[HSE] InTa₃O₉ [P2₁/m, no. 11]: computed smallest valence-to-conduction band separation at the same k-point = 4.58 eV
[HSE] Lu₃Mg₂CrS₈ [R3̄m, no. 166]: computed smallest valence-to-conduction band separation at the same k-point = 2.74 eV
[HSE] Ca3Cr2Si4O14 [C2/c]: computed smallest valence-to-conduction band separation at the same k-point = 4.35 eV
[HSE] Zn₂SeS [P4̄m2, no. 115]: computed smallest valence-to-conduction band separation at the same k-point = 2.76 eV
[r2SCANh] K₂Ta₄O₁₁ [R3̄c, no. 167]: computed smallest valence-to-conduction band separation at the same k-point = 4.87 eV, computed band gap in the presence of spin-orbit coupling = 4.58 eV, volumetric mass density = 7.76 g/cm3, ΔE vs. competing phases = -17 meV atom⁻¹
[HSE] CdAsP [I2₁2₁2₁, no. 24]: computed smallest valence-to-conduction band separation at the same k-point = 1.79 eV, computed band gap in the presence of spin-orbit coupling = 1.17 eV
[HSE] Ca₉Ge₃O₂ [P3̄m1, no. 164]: computed smallest valence-to-conduction band separation at the same k-point = 0.69 eV
[HSE] Sn₃GeTe₄ [R3m, no. 160]: computed smallest valence-to-conduction band separation at the same k-point = 0.33 eV
[HSE] ZrO2 [C2/m]: computed smallest valence-to-conduction band separation at the same k-point = 6.35 eV, volumetric mass density = 4.63 g/cm3, ΔE vs. competing phases = 64 meV atom⁻¹; vs measured: ZrO2 (monoclinic, P21/c): smallest direct gap 5.3 eV (electron energy loss spectroscopy); ZrO2 (phase not stated): density 6.1 g/cm³ (ceramic, approximate value)
[HSE] CaRh₂O₄ [Pnma, no. 62]: computed smallest valence-to-conduction band separation at the same k-point = 2.77 eV, computed band gap in the presence of spin-orbit coupling = 2.76 eV
[HSE] RhSbSe [P2₁3, no. 198]: computed smallest valence-to-conduction band separation at the same k-point = 1.53 eV
[HSE] La3SbN2 [Pmmn]: computed smallest valence-to-conduction band separation at the same k-point = 0.18 eV
[HSE] CaTi₅O₁₁ [Pnma, no. 62]: computed smallest valence-to-conduction band separation at the same k-point = 4.59 eV, volumetric mass density = 3.77 g/cm3, ΔE vs. competing phases = -1 meV atom⁻¹
[HSE] silver(III) oxide [Fdd2, no. 43]: computed smallest valence-to-conduction band separation at the same k-point = 1.96 eV, computed band gap in the presence of spin-orbit coupling = 1.71 eV
[HSE] barium dititanate [C2, no. 5]: computed smallest valence-to-conduction band separation at the same k-point = 4.18 eV
[HSE] ScInTe₃ [Cmc2₁, no. 36]: computed smallest valence-to-conduction band separation at the same k-point = 1.43 eV, volumetric mass density = 5.12 g/cm3, ΔE vs. competing phases = 12 meV atom⁻¹